ordered MoSe₁.₅Te₀.₅ (P3m1, no. 156), selenium-site bismuth (site 2 of 3), 1 in every 12 substituted by LDA → calculated largest spacing between adjacent energy levels near the Fermi level 0.356 eV, calculated highest occupied to lowest unoccupied eigenvalue gap 0.000 eV; vs observed: MoSe1.5Te0.5 (alloy, P63/mmc): optical gap = 1.42 eV (1 layer, photoluminescence peak)
SiO₂ (I-4, no. 82), silicon-site boron, 1 in every 12 substituted by LDA → calculated largest spacing between adjacent energy levels near the Fermi level 5.680 eV, calculated highest occupied to lowest unoccupied eigenvalue gap 0.052 eV; vs observed: undoped SiO2 (phase not stated): band gap = 9.0 eV (300 K)